Computed values

## ScRuPd [Imma]
RPBE results
electronic density of states near the Fermi level (within about 0.2 eV): 0.764 states/eV per atom

## MgZnO2 [P4/mmm], -2.4% uniaxial strain along [110]
PET-OMAD-S+D3(BJ) (machine-learned potential) results
volume: 9.3 Å^3/atom

## BaCdSn₂ [Amm2]
PBEsol results
electronic density of states near the Fermi level (within about 0.2 eV): 0.443 states/eV per atom

## TiO2 [Pnma]
HSE06 results
calculated bandgap energy: 4.78 eV
experiment: TiO2 (phase not stated): band gap = 3.0 eV (298 K)

## Cr3O [P-31c]
PET-OMAD-S (machine-learned potential) results
lowest Γ-point phonon frequency excluding acoustic modes (imaginary reported as negative): -75.43 cm^-1

## Ga₅AlAs₃Sb₃ [R3]
PBE results
E_f: -0.23 eV per atom

## GeSi₆C₇ [R3m]
SevenNet-0+D3(BJ) (machine-learned potential) results
lowest Γ-point phonon frequency excluding acoustic modes (imaginary reported as negative): 90.67 cm^-1

## InAl3P4 [Pm], at 1 GPa
PBEsol results
electron effective mass: 0.31 m₀

## LuRe₆Sn₆ [P6/mmm]
PBEsol results
E_f: 0.21 eV per atom

## GaAlAsSb [R3m], -0.8% (0001) biaxial strain
MACE-MPA-0 (machine-learned potential) results
lowest Γ-point phonon frequency excluding acoustic modes (imaginary reported as negative): 55.73 cm^-1

## RhCuAl₂ [P2/m]
r2SCAN results
remark: doubtful: it includes the strain energy of another functional's geometry
E_f: -0.48 eV per atom

## FePt3 [P4/mmm], -1.6% uniaxial strain along [001]
MEAM (force field) results
strain energy: 1.484 meV atom⁻¹
uniaxial normal stress (compression negative): -2.027 GPa

## NiFe [Pm3̄m], at 7.5 GPa
EAM (force field) results
volume: 11.0 Å^3/atom
experiment: NiFe (P4/mmm) at ambient pressure: volume = 11.49 Å³/atom (diffraction)

## CrCo₂ [I4/mmm]
PBEsol results
electronic density of states near the Fermi level (within about 0.2 eV): 1.442 states/eV per atom
average v_F: 2.686 10⁵ m/s

## In₂AlGaN₄ [Pm]
PBE results
calculated E_g^dir: 0.665 eV

## matlockite-type SrFCl
HSE06 results
calculated E_g^dir: 7.337 eV

## CoCuSi₄ [R3̄m]
PBE results
volume: 14.0 Å^3/atom

## Mo₃WSe₈ [Pmm2], +0.75% (010) biaxial strain
PBE+D3(BJ) results
calculated E_g^dir: 1.084 eV

## Co [Fm3̄m]
PBE results
volume: 10.9 Å^3/atom
experiment: volume = 11.13 Å³/atom (291 K, diffraction)

## Ti₂Mo₂Ge₃Si₅ [Amm2]
MACE-MPA-0 (machine-learned potential) results
bulk modulus K: 157 GPa

## Sr₂TiRuO₆ [P4/mmm], shear strain of +4.5% between the [100] and [001] directions
LDA results
calculated bandgap energy: 0.00 eV

## PbZnSeTe [P3m1]
r²SCAN+rVV10 results
E_f: -0.45 eV per atom

## InAl₃P₂As₂ [Pmm2], +3% (010) biaxial strain
PBE0@PBE results
calculated E_g^dir: 2.538 eV

## Ge3SiO8 [Cmmm], +1% biaxial strain in the (001) plane
PBE+D3(BJ) results
calculated bandgap energy: 1.93 eV

## HfSiO₄ [R3̄m], +1.5% equibiaxial strain in (0001), other strain components zero
HSE06@PBE results
calculated E_g^dir: 6.301 eV

## ScInAlN₃ [P3m1], -0.5% (0001) biaxial strain
r²SCANh results
calculated bandgap energy: 2.84 eV

## KLiAgI₃ [Pmm2]
HSE06@PBE results
calculated E_g^dir: 3.667 eV

## Hf₂TiS₃Se₃, two-dimensional (2D) nanosheet, at the lattice parameters of Hf₂ZrS₃Se₃
SCAN results
EA: 5.43 eV

## Ge3Si3N8 [C2], -2.4% uniaxial strain along [001]
LDA results
remark: doubtful
reciprocal of the direction-averaged inverse hole effective mass: 1.311 m₀

## ScBSe₃ [I4̄m2], +3% equibiaxial strain in (001), other strain components zero
PBE results
remark: doubtful
electronic density of states near the Fermi level (within about 0.2 eV): 0.213 states/eV per atom

## NiAg [R-3m], +1.5% uniaxial strain along [0001], other dimensions held
MS2 results
remark: doubtful
electronic density of states near the Fermi level (within about 0.2 eV): 1.014 states/eV per atom

## TiGeSi [Fdd2], at 3 GPa
PBE results
electronic density of states near the Fermi level (within about 0.2 eV): 0.367 states/eV per atom